Calculated properties

* RuPd5GeSi2 [Amm2]: PET-OMAD-S (machine-learned potential) volume per atom 14 Å^3/atom
* Ag2SiS3 [P21/c]: DFT-PBEsol volume per atom 21 Å^3/atom
* intermetallic Mg4IrPdIn2 [P-6m2]: MACE-MPA-0 (machine-learned potential) volume per atom 20 Å^3/atom
* alpha-yttrium fluorosulfide: DFT-r2SCAN volume per atom 16 Å^3/atom; vs lab value: YSF (P63/mmc): volume 19.88 Å³/atom (diffraction)
* intermetallic V3Cr2 [I4/mmm]: BEEF-vdW volume per atom 13 Å^3/atom
* NbTe4 (niobium tetratelluride) [P4/mcc]: r2SCAN+SOC volume per atom 30 Å^3/atom; vs lab value: volume 28.88 Å³/atom (diffraction)
* Ru2Al3 [Fmmm]: DFT-r2SCAN volume per atom 14 Å^3/atom
* Ni2GaGe2 [Pmmn]: DFT-r2SCAN volume per atom 14 Å^3/atom
* MoIr5 [Amm2]: DFT-PBEsol volume per atom 14 Å^3/atom
* Ti4CrPd3 [P4/mmm]: MACE-MPA-0 (machine-learned potential) volume per atom 15 Å^3/atom
* Nb4Co3IrPb4 [P-43m]: DFT-PBEsol volume per atom 19 Å^3/atom
* intermetallic Zr4CoNi3Bi4 [P-43m]: MACE-MPA-0 (machine-learned potential) volume per atom 20 Å^3/atom
* NaGeBiTe3 [Cm]: DFT-PBEsol volume per atom 30 Å^3/atom
* potassium rubidium manganese fluoride (KRbMnF5) [Pmmm]: DFT-PBEsol volume per atom 18 Å^3/atom
* yttrium scandium gallium oxide (YScGa2O6) [P-3]: DFT-r2SCAN volume per atom 12 Å^3/atom
* barium magnesium sulfide (BaMg2S3) [Immm]: DFT-PBEsol volume per atom 23 Å^3/atom
* intermetallic WIr2Al8 [Immm]: DFT-PBEsol volume per atom 15 Å^3/atom
* intermetallic Ta4RhGa [I422]: DFT-PBEsol volume per atom 17 Å^3/atom
* ordered InP0.5Sb0.5 [I-42d]: DFT (LDA) volume per atom 28 Å^3/atom
* LaIrAuGa2 [P4/nmm]: DFT-r2SCAN volume per atom 20 Å^3/atom
* ordered Ba0.5Sr0.5 [Fd-3m]: r2SCAN+SOC volume per atom 60 Å^3/atom
* Zn2Ge2SbAs3 [C2]: MACE-MPA-0 (machine-learned potential) volume per atom 25 Å^3/atom
* KHBr2 [I4/mcm]: AM05 volume per atom 29 Å^3/atom
* BaAg2SnSe3Te [P1]: SevenNet-l3i5+D3(BJ) (machine-learned potential) volume per atom 28 Å^3/atom